DFT results

compound, symmetry, case, method, remark, result, lab value
orthorhombic Ba₃O₉SnTi₂, Amm2, +2.4% uniaxial strain parallel to [001], PBE, -, a-axis lattice constant 4.048 Å; cell parameter along the b axis 17.34 Å; cell parameter along the c axis 5.907 Å; mass per unit volume 6.171 g/cm³; mean NN distance 2.140 Å; d_min(Ti–first shell) 1.883 Å, -
trigonal AlAs₂Ga, P3m1, "biaxially strained by +3.6% in the (0001) plane, cell otherwise fixed", GW (G0W0 from PBEsol), -, calculated minimum direct band gap 1.173 eV, -
monoclinic SSeW, Pm, "biaxial ε_∥ = -3.6%, (001) plane", GFN1-xTB (tight binding), -, atomic volume 16.8 Å³/atom, -
orthorhombic AsIMo, Pnma, "biaxial ε_∥ = +0.5%, (001) plane", PBE+D3(BJ), -, calculated E_gap 0.00 eV, -
MoTe₄W, -, atomically thin sheet, revPBE, -, D(E) averaged from about 0.2 eV below to about 0.2 eV above E_F 0.192 states/eV per atom, -
cubic O₃PbTi, -, -, PBEsol, -, atomic volume 12.1 Å³/atom, "O3PbTi (P4mm): volume = 12.67 Å³/atom (158 K, diffraction)"
monoclinic Ge₃Sn, Cm, -, PBEsol, -, D(E) averaged from about 0.4 eV below to about 0.4 eV above E_F 0.091 states/eV per atom, -
monoclinic HfO₈TiV₂, Pm, "biaxial ε_∥ = -3%, (001) plane", PBEsol, -, maximum distance from Hf to its first-shell neighbors 2.115 Å, -
monoclinic Ga₃In₅Se₅Te₃, Cm, -2% uniaxial strain parallel to [010], SevenNet-l3i5+D3(BJ) (machine-learned potential), -, atomic volume 29.9 Å³/atom, -
cooperite (PtS), -, shear strain of +5.4% between the [110] and [001] directions, GFN1-xTB (tight binding), doubtful: it relaxed to a cell whose proportions differ from the given one's by over 8%, lowest optical phonon frequency at Γ (imaginary shown as negative) 75.48 cm^-1, -
1T-HfS₂, P3̄m1, "biaxial ε_∥ = +0.8%, (0001) plane", PBE+D3(BJ), -, calculated E_gap 0.91 eV, "unstrained HfS2 (1T octahedral layered, P-3m1): band gap = 1.96 eV"
trigonal As₂Ga₅N₄Sb, P3m1, -, r2SCAN, -, D(E) averaged from about 0.4 eV below to about 0.4 eV above E_F 0.144 states/eV per atom, -